Q: What does PBEsol give for Ta2ScC3 in P-3m1?
A: The volume is 11 Å³/atom.

Task: estimate the r2SCAN+rVV10 result for Ba2CaHg2 in P4/mbm.
Answer: largest atomic moment 0.10 μB, magnetisation 0.04 T and size of the spin polarisation at Fermi level 7 %

Task: estimate the r2SCAN, quasi-harmonic to first order result for VCoB3 in Cmcm.
Answer: mean linear thermal expansion at 300 K by r2SCAN 6.1 10⁻⁶/K, mean linear thermal expansion from 300 to 1000 K by r2SCAN 8.1 10⁻⁶/K, mean Grüneisen parameter at 300 K by r2SCAN 1.55 and thermal pressure coefficient at 300 K by r2SCAN 5.37 MPa/K

Task: estimate the HSE06, on the structure from r2SCAN result for scandium oxide fluoride (ScOF) in P2_1/m.
Answer: electronic permittivity in HSE06 3.27

Task: estimate the r2SCAN result for molybdenum nickel boride (Mo2NiB2) in Immm.
Answer: volume 10 Å³/atom
When Mo2NiB2 (Immm) is measured, the volume is 10.23 Å³/atom (diffraction).

Task: estimate the r2SCAN result for yttrium oxytungstate (Y2WO6) in P2_12_12_1 (remark: without LO-TO splitting).
Answer: top optical phonon 843 cm-1

Q: What does r2SCAN give for Li2CuP2 in I-4m2?
A: The density is 3.22 g/cm³, the energy above competing phases is 55 meV/atom, the cohesive energy is 3.27 eV/atom and the states at Fermi level is 0.19 per eV per atom.

Q: What does r2SCAN+D4 give for ordered Ga0.5Al0.5Te in I4cm?
A: The energy of formation is -0.3 eV/atom.

Task: estimate the r2SCAN+rVV10 result for NbKB2O6 in Cc.
Answer: density 3.23 g/cm³, energy above competing phases 27 meV/atom and cohesive energy 6.46 eV/atom

Q: What does r2SCAN give for northupite (Na3MgC2O6Cl)?
A: The computed least direct gap is 4.89 eV.

Task: estimate the r2SCAN result for alpha-strontium monoaluminate.
Answer: hole mass in the heaviest direction 14.97 mₑ, holes' distance to the next band at their edge 0.13 eV, electrons' least distance to the next band, among the states near their edge 1.91 eV, holes' least distance to the next band, among the states near their edge 0.00 eV, distance from the electrons' edge to the other spin's 0.00 eV and distance from the holes' edge to the other spin's 0.00 eV

Q: What does r2SCAN+rVV10 give for lead bromide fluoride (PbBrF) in Pnma?
A: The volume is 23 Å³/atom.
When PbBrF (P4/nmm) is measured, the volume is 22.10 Å³/atom (diffraction).

Q: What does r2SCAN give for IrMnS4 in P2_1/c?
A: The energy of formation is -0.5 eV/atom.

Task: estimate the r2SCAN+rVV10 result for GaNaCs2P2 in Ibam (remark: without LO-TO splitting).
Answer: top optical phonon 291 cm-1

Q: What does r2SCAN+rVV10 give for LaMgAsI2 in P3m1?
A: The computed band gap is 2.0 eV.

Q: What does strained cells' stresses (r2SCAN) give for Th3Sb4 in I-43d (temperature: 600, bands: hse06, carriers: electrons, doping: 19)?
A: The longitudinal modulus, as AMSET was given it is 141 GPa.

Task: estimate the r2SCAN+rVV10 result for sulvanite-type copper tantalum telluride (remark: without LO-TO splitting).
Answer: top optical phonon 226 cm-1

Q: What does r2SCAN give for MgRh3Al2 in P-3m1?
A: The computed band gap is 0.0 eV.

Task: estimate the PBEsol, at 300 K with vibrations result for SnZr3 in Cmcm.
Answer: volume at 300 K with vibrations by PBEsol 21.71 Å³ per atom
Experimentally, SnZr3 (Pm-3n) has a volume of 22.31 Å³/atom (diffraction).

Q: What does a calculation of effective masses (r2SCAN on HSE06's structure, without spin-orbit coupling) give for Zn2As3Br in C2/c?
A: The hole mass in the lightest direction is 0.45 mₑ, the hole mass in the heaviest direction is 1.01 mₑ, the holes' distance to the next band at their edge is 0.51 eV, the electrons' least distance to the next band, among the states near their edge is 0.81 eV, the holes' least distance to the next band, among the states near their edge is 0.22 eV and the mean mass of the heavier carrier in r2SCAN is 0.72 mₑ.

Task: estimate the PBE result for Y2LuC6 in I4/mmm.
Answer: density 5.76 g/cm³, energy above competing phases 88 meV/atom, cohesive energy 6.82 eV/atom and states at Fermi level 0.25 per eV per atom

Task: estimate the r2SCAN result for AcLa3O4F4 in R3m.
Answer: energy of formation -4.1 eV/atom

Q: What does r2SCAN give for NbZr2Si in I-4?
A: The spin polarisation of the current, negative for the minority spin is 0.0 %, the lowest plasma frequency of any direction is 1.21 eV, the highest plasma frequency of any direction is 1.41 eV, the resistivity times mean free path is 50.2 10⁻¹⁶ Ω m², the resistivity times mean free path, along the best axis is 43.9 10⁻¹⁶ Ω m² and the resistivity times mean free path, along the worst axis is 54.1 10⁻¹⁶ Ω m².

Q: What does r2SCAN+rVV10 give for Zn2Ba in P6/mmm?
A: The volume is 28 Å³/atom.

Task: estimate the HSE06 result for Tl3(TeO3)F in R3m.
Answer: computed band gap 2.5 eV

Task: estimate the HSE06 result for Cs4K2O6 in Immm.
Answer: computed least direct gap 3.29 eV

Task: estimate the r2SCAN, from the optical spectrum result for LiCa2Si3 in Fmmm.
Answer: plasma energy of the free electrons 1.86 eV

Task: estimate the r2SCAN result for Be8Cu7Rh in Pm-3m.
Answer: density 6.62 g/cm³, energy above competing phases 21 meV/atom, cohesive energy 4.12 eV/atom and states at Fermi level 0.32 per eV per atom

Task: estimate the r2SCAN result for AuLi2Na in Fm-3m.
Answer: width of the clear window above the lowest plasmon 0.04 eV, width of the hyperbolic range of photon energy 0.00 eV, chroma C* 1, lightness L* 95, redness a* 0.00 and yellowness b* 1

Q: What does r2SCAN give for HfTi2N3 in Immm?
A: The energy of formation is -1.9 eV/atom.

Task: estimate the Boltzmann equation in r2SCAN result for layered LiRhO2 in R-3m (temperature: 300).
Answer: mean lattice thermal conductivity in r2SCAN at 300 K 6.3 W/(m K), lattice thermal conductivity in its worst direction at 300 K by the Boltzmann equation in r2SCAN 2.76 W/(m K), ratio of the best direction's lattice thermal conductivity to the worst's at 300 K by the Boltzmann equation in r2SCAN 2.92, mean width of the phonons, as a share of their frequency, at 300 K by the Boltzmann equation in r2SCAN 6.3 % and share of the lattice thermal conductivity that is tunnelling between modes at 300 K by the Boltzmann equation in r2SCAN 5 %

Q: What does r2SCAN+rVV10 give for Bi3ZnTi3Li2 in P6_3/mcm?
A: The volume is 20 Å³/atom.